{"compound": "Zr2CrB2", "space_group": "#127", "method": "PET-OMat-S (machine-learned potential)", "remark": "not the ground state", "lowest q = 0 optical phonon frequency ν_opt (minus sign if imaginary) [cm-1]": 110.7}
{"compound": "LuScO3", "space_group": "#160", "system": "+3% strain along the [0001] axis, no transverse cell relaxation", "method": "DFT (PBEsol)", "lowest q = 0 optical phonon frequency ν_opt (minus sign if imaginary) [cm-1]": 114.0}
{"compound": "hexagonal Li3P", "method": "revPBE+D3(BJ)", "lowest q = 0 optical phonon frequency ν_opt (minus sign if imaginary) [cm-1]": 137.7}
{"compound": "SnSi3", "space_group": "#156", "system": "at 1 GPa", "method": "PET-OMat-S (machine-learned potential)", "lowest q = 0 optical phonon frequency ν_opt (minus sign if imaginary) [cm-1]": 69.62}
{"compound": "WSSe", "system": "2D form, in-plane εxx = εyy = +1%", "method": "GFN1-xTB (tight binding)", "lowest q = 0 optical phonon frequency ν_opt (minus sign if imaginary) [cm-1]": 210.3}
{"compound": "Mg3ZnO4", "space_group": "#65", "method": "DFT (PBEsol)", "lowest q = 0 optical phonon frequency ν_opt (minus sign if imaginary) [cm-1]": 152.8}
{"compound": "TiZr2SiO8", "space_group": "#82", "method": "SevenNet-0 (machine-learned potential)", "lowest q = 0 optical phonon frequency ν_opt (minus sign if imaginary) [cm-1]": 126.8}
{"compound": "K5SeCl3", "space_group": "P-62m", "method": "PET-OMAD-S (machine-learned potential)", "lowest q = 0 optical phonon frequency ν_opt (minus sign if imaginary) [cm-1]": -131.2}
{"compound": "Mg2AlGa3O8", "space_group": "R-3m", "method": "SevenNet-l3i5 (machine-learned potential)", "lowest q = 0 optical phonon frequency ν_opt (minus sign if imaginary) [cm-1]": 120.7}
{"compound": "cubic SrNbO3", "method": "DFT-LDA", "lowest q = 0 optical phonon frequency ν_opt (minus sign if imaginary) [cm-1]": 102.2}
{"compound": "B20 CoSi", "space_group": "P213", "method": "DFT (PBEsol)", "lowest q = 0 optical phonon frequency ν_opt (minus sign if imaginary) [cm-1]": 202.8}
{"compound": "Be3CdS2Te2", "space_group": "#160", "method": "DFT (PBE)", "lowest q = 0 optical phonon frequency ν_opt (minus sign if imaginary) [cm-1]": 46.74, "relative permittivity εr (electronic contribution, averaged over directions)": 6.665}
{"compound": "rhombohedral Sb", "system": "ε_biax = -1% in the (0001) plane", "method": "MACE-MPA-0 (machine-learned potential)", "lowest q = 0 optical phonon frequency ν_opt (minus sign if imaginary) [cm-1]": 127.5}
{"compound": "Li3NO4", "space_group": "#62", "method": "MACE-MPA-0+D3(BJ) (machine-learned potential)", "lowest q = 0 optical phonon frequency ν_opt (minus sign if imaginary) [cm-1]": 93.50}
{"compound": "WMoN2", "space_group": "#156", "method": "DFT (PBE)", "lowest q = 0 optical phonon frequency ν_opt (minus sign if imaginary) [cm-1]": 93.31}
{"compound": "KInS2", "space_group": "#166", "method": "DFT (PBEsol)", "lowest q = 0 optical phonon frequency ν_opt (minus sign if imaginary) [cm-1]": 96.88, "relative permittivity εr (electronic contribution, averaged over directions)": 5.618, "long-wavelength index of refraction (isotropic average)": 2.370, "linear birefringence (e-ray index minus o-ray index)": -0.355}
{"compound": "GaAlN2", "space_group": "P3m1", "system": "-1.5% uniaxial strain along [11-20]", "method": "DFT-LDA", "lowest q = 0 optical phonon frequency ν_opt (minus sign if imaginary) [cm-1]": 180.9, "relative permittivity εr (electronic contribution, averaged over directions)": 4.990, "long-wavelength index of refraction (isotropic average)": 2.234, "measured": "Al0.5Ga0.5N (alloy, P63mc): electronic permittivity = 4.4 (film, in the basal plane, infrared ellipsometry)"}
{"compound": "ZrHfO4", "space_group": "#115", "system": "ε_biax = +1% in the (001) plane", "method": "PET-OMat-S (machine-learned potential)", "lowest q = 0 optical phonon frequency ν_opt (minus sign if imaginary) [cm-1]": 50.16}
{"compound": "In2PAs", "space_group": "#115", "method": "PET-OMAD-S (machine-learned potential)", "lowest q = 0 optical phonon frequency ν_opt (minus sign if imaginary) [cm-1]": 57.89}
{"compound": "MgCdTe2", "space_group": "I-42d", "system": "+3% uniaxial strain along [001]", "method": "DFT (PBEsol)", "lowest q = 0 optical phonon frequency ν_opt (minus sign if imaginary) [cm-1]": 39.81, "relative permittivity εr (electronic contribution, averaged over directions)": 6.940, "long-wavelength index of refraction (isotropic average)": 2.635}
{"compound": "α-Ti", "space_group": "#194", "system": "under +1.8% shear between [0001] and [1-100]", "method": "revPBE", "lowest q = 0 optical phonon frequency ν_opt (minus sign if imaginary) [cm-1]": 130.7}
{"compound": "AgInAsCl", "space_group": "P3m1", "system": "+2% biaxial strain in the (0001) plane, other dimensions held", "method": "r2SCAN meta-GGA", "lowest q = 0 optical phonon frequency ν_opt (minus sign if imaginary) [cm-1]": 23.79}
{"compound": "NaMgF3", "space_group": "#62", "method": "DFT (PBEsol)", "lowest q = 0 optical phonon frequency ν_opt (minus sign if imaginary) [cm-1]": 89.77, "relative permittivity εr (electronic contribution, averaged over directions)": 1.988, "long-wavelength index of refraction (isotropic average)": 1.410, "measured": "refractive index = 1.364 (neighborite, at 589 nm, mean index)"}
{"compound": "hexagonal ZrP", "space_group": "#194", "method": "DFT (PBEsol)", "lowest q = 0 optical phonon frequency ν_opt (minus sign if imaginary) [cm-1]": 110.0}